rev-vdW-DF2 run on Hf2Si2SeS (P4mm), C substituting for S, 1 in 4 (remark: doubtful: it includes the strain energy of another functional's geometry) finished: substitution energy E_sub = 3.81 eV
HSE06@PBE run on AlN, (11-20)-oriented surface, 7.8 Å film finished: electron affinity (EA) = 2.61 eV [experiment: AlN (P63mc): electron affinity = 1.9 eV]
DFT-PBE run on SrHfO3 (Pnma) (remark: doubtful: it includes the strain energy of another functional's geometry) finished: formation energy per atom = -3.43 eV atom⁻¹ [experiment: formation enthalpy = -1784 kJ/mol, or -3.697 eV/atom (298 K, Kubaschewski's thermochemical tables)]
DFT-PBEsol run on ZnFeTe2 (P-3m1, #164), (11-20)-oriented surface, 6.3 Å film (remark: doubtful) finished: calculated energy band gap = 0.00 eV
hybrid DFT (HSE06) run on GaAlN2 (P3m1) finished: calculated smallest direct gap = 4.221 eV
PET-OMat-S (machine-learned potential) run on Ga2AlSbAs2 (Imm2), (100) surface, 8.3 Å film finished: surface energy = 0.53 J/m2
DFT-PBEsol run on galena (PbS), (110)-oriented surface, 6.3 Å film finished: work function = 4.32 eV [experiment: PbS (Fm-3m): work function = 4.8 eV]
DFT (r2SCAN) run on TaC, (001)-oriented film, about 11 Å thick, with Hf for the outermost Ta finished: work function = 3.01 eV
PBE+D3(BJ) run on In4TeSe2S (P3m1, #156), Zn substitutional on In (site 1 of 4), 1 in 16 finished: lattice parameter a = 4.050 Å, lattice parameter c = 16.46 Å, mean dopant-site bond length (CN = 4) = 2.531 Å, per-atom volume change ΔV/V0 = -1.873 %
DFT-PBE run on HfTaN2 (P-6m2) finished: mean density of states in a window of roughly ±0.2 eV centred on EF = 0.332 states/eV per atom, ⟨vF⟩ = 4.838 10⁵ m/s
SevenNet-0 (machine-learned potential) run on Li4TaBiNb2O12 (C2, #5) finished: formation energy per atom = -2.19 eV atom⁻¹
DFT-PBEsol run on ordered Mg0.25Cd0.75O (Amm2, #38), (010)-oriented surface, 8.7 Å film (remark: doubtful: the cells may differ in a second way, such as a distortion that only some of them made, so their differences needn't come from the stated change) finished: E_vac − E_VBM = 5.41 eV
DFT-PBEsol run on Fe5Ni2 (C2/m, #12), (100)-oriented surface, 8.2 Å film finished: average nearest-neighbour interatomic distance = 2.390 Å, film thickness (nucleus to nucleus) = 7.200 Å, shortest interatomic contact = 2.338 Å
DFT-PBEsol run on rock-salt BaTe finished: lattice parameter a = 6.943 Å, density = 5.258 g/cm3, average nearest-neighbour interatomic distance = 3.472 Å, mean bond length at the Te site for 6-fold coordination = 3.472 Å [experiment: a = 6.999 Å (NaCl (B1) type), density = 5.13 g/cm³ (298 K)]
DFT (r2SCAN) run on Cs2PdPt2Se4 (Fmmm, #69), (110)-oriented surface, 5.7 Å film finished: average nearest-neighbour interatomic distance = 2.658 Å, shortest interatomic contact = 2.329 Å
PET-MAD-S 1.6 (machine-learned potential) run on CdHgZn2S4 (Cm, #8), (010)-oriented surface, 9.9 Å film finished: surface energy = 0.31 J/m2
PBE+D3(BJ) run on InGaSbBi (R3m, #160), (11-20)-oriented surface, 9.1 Å film finished: electron affinity (EA) = 3.88 eV
DFT-PBE run on B-type Sc2O3 (C2/m), neutral Sc vacancy (site 3 of 3), 45-atom cell, Sc-rich finished: E_form = 12.37 eV
revPBE run on matlockite PbFCl, (100)-oriented surface, 4.1 Å film finished: calculated energy band gap = 3.86 eV [experiment: bulk PbFCl (P4/nmm): optical gap = 4.59 eV (single crystal, transmission edge)]
DFT-PBEsol run on ordered CdSe0.5Te0.5 (P3m1, #156), (11-20)-oriented surface, 6.7 Å film finished: electron affinity (EA) = 3.91 eV
DFT-PBEsol run on Cr2MoSi (Ama2, #40) finished: mean density of states in a window of roughly ±0.4 eV centred on EF = 0.688 states/eV per atom
PW91 run on Mo3Al (Immm, #71) finished: mean density of states in a window of roughly ±0.4 eV centred on EF = 0.725 states/eV per atom
DFT-PBE run on Ta3Mo3Al2C4 (P3m1), Si substituting for Al (site 1 of 2), 25% Si finished: mean density of states in a window of roughly ±0.4 eV centred on EF = 0.502 states/eV per atom
DFT (r2SCAN) run on tetragonal Mn2Sb (P4/nmm, #129), Sn substitutional on Sb, 1 in 8 (remark: not the ground state; doubtful: two programs disagree under PBEsol) finished: lattice parameter c = 6.807 Å, per-atom volume change ΔV/V0 = -0.020 %